compound	space group	case	functional	remark	result	lab value
MnFePt3Ni3	P4mm	-	DFT (PBE)	-	atomic volume 13.3 Å³ per atom	-
Ni2NF	P-4m2	-	DFT (LDA)	doubtful	mean density of states in a window of roughly ±0.2 eV centred on EF 0.325 states/eV per atom	-
α-elemental iron	-	ε_biax = +4.5% in the (111) plane	DFT (LDA)	-	net spin moment 2.32 μB/atom	unstrained Fe (Im-3m): saturation moment per atom = 2.218 μB (0 K)
HgInGaTe4	Aem2	-	DFT (PBEsol)	-	atomic volume 32.7 Å³ per atom	-
CuZn	R-3m	ε_biax = +1.5% in the (0001) plane	DFT (PBEsol)	doubtful	energy relative to the unstrained structure 4.349 meV per atom	-
ordered MgHf0.5Zr0.5O3	Fm-3m	-	DFT (PBEsol)	-	atomic volume 13.3 Å³ per atom	-
YSc4InN6	Cm	[010] axis strained uniaxially by -4.5%	DFT (PBEsol)	-	hole effective mass mh* harmonically averaged over directions 0.603 m₀; energy relative to the unstrained structure 27.85 meV per atom; σ (uniaxial, tension positive) -17.25 GPa	-
anti-La2O3-type Mg3Sb2	-	-	PET-OMAD-S (machine-learned potential)	-	arithmetic mean of the Voigt and Reuss shear moduli 19.24 GPa; E_VRH 50.55 GPa; elastic stiffness c11 77.66 GPa; elastic stiffness c12 40.69 GPa; elastic stiffness c13 24.44 GPa; elastic stiffness c33 75.14 GPa	shear modulus = 15.7 GPa (resonant ultrasound spectroscopy), Young's modulus = 41 GPa (approximate value)
vanadium oxymonochloride (VOCl)	Pmmn	ε_biax = -0.8% in the (001) plane	r2SCAN+D3(BJ)	-	atomic volume 16.2 Å³ per atom	unstrained VOCl (Pmmn): volume = 16.44 Å³/atom (diffraction)
RePtSb	F-43m	-	DFT (LDA)	doubtful; without LO-TO splitting	maximum zone-center phonon frequency (no LO-TO splitting) 167 cm⁻¹	-
La2NiO4	I4/mmm	-	vdW-DF2	doubtful: it includes the strain energy of another functional's geometry	formation energy per atom -2.90 eV per atom	-
NbMoPt6	P-6m2	[0001] axis strained uniaxially by +2%	DFT (r2SCAN)	-	atomic volume 15.6 Å³ per atom	-
Ba2Ag2CTe	P-6m2	-	revPBE+D3(BJ)	-	atomic volume 26.8 Å³ per atom	-
AuSn3	Pm-3m	-	DFT (PBE)	-	direction-averaged Drude plasma frequency 7.757 eV; mean ρ0 × λ over crystal directions 9.749 10⁻¹⁶ Ω m²; Voigt-Reuss-Hill Poisson ratio ν_VRH 0.459	-
full-Heusler MnCo2Ge	-	in the MnCo2Si lattice	PET-OMat-S (machine-learned potential)	-	longitudinal wave speed cL in a polycrystal 6.484 km/s; transverse wave speed cT in a polycrystalline solid 3.299 km/s; θD from elastic constants 492.6 K	-
AlMoRuAu	F-43m	pressure: 2 GPa	PET-OMat-S (machine-learned potential)	-	atomic volume 15.4 Å³ per atom	-
W2CoNi	P4/mmm	-	PET-OMat-S (machine-learned potential)	not the ground state; without LO-TO splitting	maximum zone-center phonon frequency (no LO-TO splitting) 227 cm⁻¹	-
AlB3N4	Imm2	-	PBE0	-	theoretical band-gap energy 5.01 eV	-
plumbous bromide (PbBr2)	-	two-dimensional structure	r2SCAN+rVV10	-	electron affinity (EA) 4.13 eV	-
Cu3TaSe2S2	Cmm2	ε_biax = +2% in the (001) plane	PET-MAD-S 1.6 (machine-learned potential)	-	atomic volume 22.5 Å³ per atom	-
ordered Ba0.5Sr0.5WO4	I-4	ε_biax = +2.25% in the (001) plane	DFT (LDA)	-	atomic volume 15.2 Å³ per atom	-
half-Heusler TiNiSi	-	ε_biax = -1.2% in the (110) plane	PET-MAD-S 1.6 (machine-learned potential)	-	minimum optical phonon frequency ω_min at the Γ point (imaginary modes negative) 316.1 cm⁻¹	-
rock-salt InN	Fm-3m	-	DFT (PBE)	-	K0 155 GPa	bulk modulus = 170 GPa (rocksalt)
B2 AuZn	Pm-3m	-	CHGNet 0.3.0 (machine-learned potential)	-	K0 102 GPa	bulk modulus = 122 GPa (neutron scattering in a pressure cell)
parascandolaite (potassium trifluoromagnesate)	-	biaxially strained by +3.6% in the (001) plane, cell otherwise fixed	GLLB-SC	-	theoretical band-gap energy 12.24 eV	-
ordered Ba0.5Ca0.5HfO3	P4/mmm	-	DFT (PBE)	-	formation energy per atom -3.30 eV per atom	-
ordered Ga0.625In0.375N	P3m1	-	DFT (PBE)	-	hole effective mass mh* harmonically averaged over directions 0.260 m₀; arithmetic mean of the Voigt and Reuss shear moduli 75.97 GPa; E_VRH 194.3 GPa; elastic stiffness c11 250.0 GPa; elastic stiffness c12 96.09 GPa	-
B2 ScAl	Pm-3m	-	DFT (PBEsol)	-	K0 82 GPa	-
yttrium orthochromite (YCrO3)	Pnma	ε_biax = -1.5% in the (001) plane	DFT (PBEsol)	not the ground state	maximum local spin moment 2.292 μ_B; energy relative to the unstrained structure 5.199 meV per atom; average in-plane stress (σxx + σyy)/2 (tensile > 0) -5.117 GPa	unstrained YCrO3 (orthorhombic perovskite, Pnma): ordered moment = 2.45 μB (for Cr, 12 K, neutron powder diffraction)
1T-titanium(IV) selenide	-	-	PBE+D3(BJ)	-	elastic stiffness c13 18.10 GPa; elastic stiffness c33 60.18 GPa; elastic stiffness c44 22.06 GPa; Voigt-Reuss-Hill Poisson ratio ν_VRH 0.216	C33 = 39 GPa, C44 = 14.3 GPa (trigonal, single crystal, inelastic neutron scattering)
titanium monoaluminide (TiAl)	P-6m2	pressure: 8 GPa	MEAM (force field)	-	atomic volume 15.8 Å³ per atom	-
Ta2Nb3C2N3	Amm2	ε_biax = +1.2% in the (001) plane	DFT (r2SCAN)	-	atomic volume 11.3 Å³ per atom	-